- monoclinic Ag2 Be1 Br1 I3 (Cm): r²SCAN volume 34.1 A^3/atom
- Sn2TiTe6 (R-3): HSE theoretical electronic band gap 0.00 eV
- MnP-type palladium monosilicide, (100) plane strained biaxially by -3.6%: r2SCAN-L DOS within ~0.2 eV of EF 0.270 states/eV per atom, E(ε) − E(0) 26.82 meV atom⁻¹, average of the two in-plane principal stresses (tension taken as positive) -8.151 GPa
- tetragonal Ag1 La1 Si1 (I41md), (001) plane strained biaxially by +2.4%: r²SCAN (remark: without LO-TO splitting) highest phonon wavenumber at q = 0 (without LO–TO splitting) 289 cm⁻¹
- monoclinic Cs2 Sn1 Te4 Zn2 (C2/m): PET-MAD-S 1.6 (machine-learned potential) (remark: without LO-TO splitting) highest phonon wavenumber at q = 0 (without LO–TO splitting) 191 cm⁻¹
- orthorhombic Mo1 Pt3 (Pmmn), (100) plane strained biaxially by -1.6%: GGA-PBEsol volume 14.7 A^3/atom
- Ni3Sn (P63/mmc), +1.6% biaxial strain in the (10-10) plane: WC DOS within ~0.2 eV of EF 0.634 states/eV per atom
- B31 nickel monosilicide: SevenNet-l3i5 (machine-learned potential) min. optical phonon freq. at Γ (imag. as negative) 124.2 cm⁻¹
- tetragonal Ca1 Sn1 Te2 (P4/mmm), -4.5% biaxial (001) strain at constant perpendicular cell length: r²SCAN nearest-neighbor distance averaged over all atoms 3.052 Å, shortest Ca–neighbor distance in the first coordination shell 3.052 Å, longest Ca bond length in the first coordination shell 3.192 Å
- Mg3La2 (C2/m): HISS (remark: doubtful: the cells may differ in a second way, such as a distortion that only some of them made, so their differences needn't come from the stated change) volume 30.0 A^3/atom
- tetragonal silver indium telluride (AgInTe2) (I-42d), at 1 gigapascals: PET-MAD-S 1.6 (machine-learned potential) volume 33.3 A^3/atom; vs observed: AgInTe2 (I-42d) at ambient pressure: volume 33.02 Å³/atom (diffraction)
- monoclinic Ge1 Mo1 Pt1 (P21/m): PBEsol+DMFT maximum long-time d-shell magnetic moment in the paramagnetic phase 0.082 μ_B, maximum instantaneous local moment of a d shell 1.728 μ_B, m*/m_band 1.069